Within r2SCAN meta-GGA, K<sub>2</sub>NaSn<sub>3</sub>Bi<sub>3</sub> (P6<sub>3</sub>mc, No. 186) (no spin) is found to have an E<sub>form</sub> of -0.31 eV/atom.

Within r²SCAN+U, CrWCl<sub>6</sub> (P2/m, No. 10) (gap: own, wavelength: 589, thickness: 500) is found to have a computed absorption onset offset E<sub>onset</sub> − E<sub>g</sub> of 1.10 eV, a computed Kane parameter E<sub>p</sub> for the transition across the lowest direct bandgap of 0.00 eV, a spread of the absorption onset energy E<sub>onset</sub> between polarisations of 0.27 eV, an optical absorption coefficient α at 589 nm of 0.08 per μm, a theoretical maximum solar cell efficiency for a film 500 nm thick of 3.7 % and an index of refraction at 589 nm of 1.85.

Within HSE06 hybrid DFT, BaSeO4 (Pnma) is found to have an atomic volume of 16.1 Å³/atom. As measured, it has a volume of 15.65 Å³/atom (diffraction).

NaSr<sub>2</sub>Cu<sub>3</sub>As<sub>3</sub> (P-62m, No. 189) was studied in r²SCAN+rVV10, where its magnetization M equals 0.00 μB per atom.

Within r2SCAN meta-GGA, Rb2LiAlF6 (Fm-3m) is found to have an E<sub>form</sub> of -3.46 eV/atom.

Hf<sub>6</sub>Ir<sub>16</sub>Si<sub>7</sub> (Fm-3m, No. 225) was studied in r2SCAN meta-GGA, where its E<sub>form</sub> equals -0.89 eV/atom.

Within r²SCAN+rVV10, MnSe (Cm, No. 8) is found to have a ρ of 4.91 g/cm³, an energy relative to competing phases of 72 meV per atom and an E<sub>coh</sub> per atom of 3.94 eV/atom. As measured, MnSe (Fm-3m) has a cohesive energy of 680 kJ/mol (heats of formation). As measured, MnSe (cubic, Fm-3m) has a density of 5.45 g/cm³ (298 K).

Within r²SCANh, V<sub>2</sub>F<sub>9</sub> (P1, No. 1) is found to have a computed energy gap of 0.91 eV.

LiNiO<sub>2</sub> (C2/m, No. 12) was studied in r2SCAN meta-GGA, where its E<sub>form</sub> equals -1.54 eV/atom. Measurements on LiNiO2 (R-3m) find a formation enthalpy of -593.2 kJ/mol, or -1.537 eV/atom (powder, 298 K, high-temperature oxide melt drop solution calorimetry).

KFeTe<sub>2</sub> (C2/c, No. 15) was studied in r2SCAN meta-GGA, where its ρ equals 4.25 g/cm³, its energy relative to competing phases equals -19 meV per atom and its E<sub>coh</sub> per atom equals 3.14 eV/atom.

Within r2SCAN meta-GGA, ScCoC<sub>2</sub> (Amm2, No. 38) is found to have an atomic volume of 10.4 Å³/atom.

CsAg2BS3 (Pmmn) was studied in evGW0, where its computed energy gap equals 2.40 eV.

Within r2SCAN meta-GGA, Ho<sub>3</sub>Hg (P6<sub>3</sub>/mmc, No. 194) is found to have a ρ of 10.73 g/cm³ and a DOS(E<sub>F</sub>) of 0.75 per eV per atom.

Within DFT (PBE), NbSeCl (R3m, No. 160) is found to have a ρ of 4.76 g/cm³, an energy relative to competing phases of 9 meV per atom and an E<sub>coh</sub> per atom of 4.80 eV/atom.

CsCoO<sub>2</sub> (Pna2<sub>1</sub>, No. 33) was studied in r²SCAN+U, where its E<sub>form</sub> equals -1.38 eV/atom.

Within r²SCAN+U, CeNb2O6 (Pnma) is found to have a ρ of 5.99 g/cm³ and a DOS(E<sub>F</sub>) of 0.24 per eV per atom.

Within DFT (PBE), NiPdF<sub>6</sub> (R-3, No. 148) is found to have an E<sub>form</sub> of -1.47 eV/atom.

MgPtH6 (Fm-3m) was studied in HSE06 hybrid DFT, where its computed direct gap E<sub>g</sub>^dir equals 4.22 eV.

InTaS<sub>3</sub>I (P-1, No. 2) was studied in r²SCAN+rVV10, where its E<sub>form</sub> equals -0.81 eV/atom.

Within r²SCAN+U fit to orders, Ni2(BO3)F (Pna21) (transition: Néel) is found to have a θ<sub>CW</sub> (fit to energies of magnetic configurations) of -19 K.

Within r2SCAN meta-GGA, ScIr<sub>3</sub> (P4/mmm, No. 123) is found to have an E<sub>form</sub> of -0.62 eV/atom.

Within r²SCAN+U, FeNbI<sub>7</sub> (Cm, No. 8) (remark: the magnetic order is undecided) is found to have a magnetization M of 0.00 μB per atom.

SbPO4 (P21/m) was studied in r²SCAN+U, where its computed direct gap E<sub>g</sub>^dir equals 5.09 eV.

ordered W<sub>0.75</sub>Mo<sub>0.25</sub>C (P-6m2, No. 187) was studied in DFT (PBE), where its incompressibility equals 376 GPa.